DFT results

Task: estimate the SCAN result for rutile-type CaBr₂(001) (6.6 Å thick).
Answer: electron affinity 1.81 eV

Q: What does GGA-PBEsol give for TiMoN [I41md]?
A: The E_form is -0.98 eV per atom.

Q: What does r²SCAN give for O3-type NaFeO₂(11-20) (7.6 Å thick) (remark: not the ground state)?
A: The ionization potential is 3.37 eV.

Q: What does HSE06 give for Sb substituting for Pb in a sheet of PbBr2 (11.1% Sb)?
A: The computed largest energy gap near the Fermi level is 2.568 eV, the computed gap between the highest occupied and lowest unoccupied levels is 0.463 eV and the maximum site-projected spin moment is 0.294 μB.

Task: estimate the GGA-PBE result for the (001) surface of Ta2TiGe2Si4 [C222] (13.4 Å film).
Answer: electron work function 4.20 eV

Q: What does r²SCAN give for Cs₄SnTeS₃ [R3m, #160] (remark: doubtful: it includes the strain energy of another functional's geometry)?
A: The E_form is -1.12 eV per atom.

Q: What does GGA-PBE give for monoclinic CuF₂(010) [P2₁/c, #14] (9.3 Å thick) (remark: doubtful)?
A: The surface formation energy is 0.55 J m⁻².

Q: What does GGA-PBEsol give for Zn substituting for Cu (site 2 of 2) in ScCu3In2O6 [P-3m1] (1 in 9)?
A: The computed gap between the highest occupied and lowest unoccupied levels is 0.000 eV.

Task: estimate the LDA result for a sheet of CdI2-type VTe₂ (thickness of 2 layers).
Answer: density of states N(E) averaged over approximately EF ± 0.2 eV 0.842 states/eV per atom and maximum site-projected spin moment 0.000 μB

In the lab, NiMn (Pm-3m) shows a volume of 13.23 Å³/atom (diffraction).
Task: estimate the GGA-PBEsol result for B2 NiMn [Pm-3m].
Answer: mean atomic volume 11.8 Å³ per atom

Task: estimate the GGA-PBEsol result for the (110) surface of YPbPS [P4/mmm] (8.6 Å film) (remark: doubtful).
Answer: density of states N(E) averaged over approximately EF ± 0.2 eV 0.089 states/eV per atom

Q: What does rigid-ion Morse (force field) give for Mg₅ZnO₆(100) [C2/m, #12] (6.3 Å thick)?
A: The surface formation energy is 1.10 J m⁻².

Task: estimate the r²SCAN result for P substituting for O (next to 1 W) in MoWO6 [P4mm] (under +1.5% of biaxial strain in the (001) plane, 16.7% P).
Answer: computed gap between the highest occupied and lowest unoccupied levels 0.000 eV

Measurements on undoped HfO2 (phase not stated) find a band gap of 5.68 eV.
Q: What does LDA give for a neutral Hf vacancy in rutile HfO2 [P42/mnm] (24-atom cell)?
A: The computed largest energy gap near the Fermi level is 3.746 eV and the computed gap between the highest occupied and lowest unoccupied levels is 0.000 eV.

Task: estimate the r²SCAN result for the neutral Li interstitial in 2H-SiC (+1.5% biaxial (0001) strain, 36-atom supercell, C-rich conditions) (remark: doubtful: it includes the strain energy of another functional's geometry).
Answer: energy of formation 3.19 eV

Task: estimate the rev-vdW-DF2 result for a neutral I vacancy (site 2 of 2) in TaCl2I2 [Immm] (30-atom cell).
Answer: computed largest energy gap near the Fermi level 0.646 eV and computed gap between the highest occupied and lowest unoccupied levels 0.190 eV